We ran SevenNet-0 (machine-learned potential) on Ti2Hf2N3 (C2/m) and found that its volume is 12 Å³/atom.
We ran MACE-MPA-0+D3(BJ) (machine-learned potential) on Bi2BaB2O7 (R32) and found that its volume is 15 Å³/atom.
We ran PBEsol on AgNa4Cl5 (R-3m) and found that its volume is 22 Å³/atom.
We ran r2SCAN+D3(BJ) on Te4O6Cl3F (P1) and found that its volume is 19 Å³/atom.
When Y3La2 (R-3m) is calculated with PET-OMAD-S (machine-learned potential), the volume is 32 Å³/atom.
When GdCu2In (Fm-3m) is calculated with PET-OMat-S (machine-learned potential), the volume is 19 Å³/atom. Experiment gives it a volume of 18.31 Å³/atom (diffraction).
When Rh2PbSnBa2Ge4 (Amm2) is calculated with PET-OMat-S (machine-learned potential), the volume is 24 Å³/atom.
When AgCu (P4/mmm) is calculated with SevenNet-l3i5 (machine-learned potential), the volume is 15 Å³/atom.
When Ga5AlSr (P4mm) is calculated with MACE-MPA-0 (machine-learned potential), the volume is 22 Å³/atom.
We ran PBEsol on Zn6Ni3FeV2 (I4mm) (remark: doubtful) and found that its volume is 12 Å³/atom.
When Al2In2PSbAs2 (Cmm2) is calculated with PBEsol, the volume is 26 Å³/atom.
We ran r2SCAN+D3(BJ) on Sn2NbS6 (R-3) and found that its volume is 23 Å³/atom.
We ran r2SCAN on AlCu3 (Pmmn) and found that its volume is 12 Å³/atom.
When YScIr (P-62m) is calculated with MACE-MPA-0 (machine-learned potential), the volume is 22 Å³/atom.
When In5NP3Sb (Cm) is calculated with PET-OMAD-S (machine-learned potential), the volume is 25 Å³/atom.
We ran PBEsol on trizirconium tetranitride (R-3m) and found that its volume is 12 Å³/atom. When Zr3N4 (I-43d) is measured, the volume is 10.94 Å³/atom (diffraction).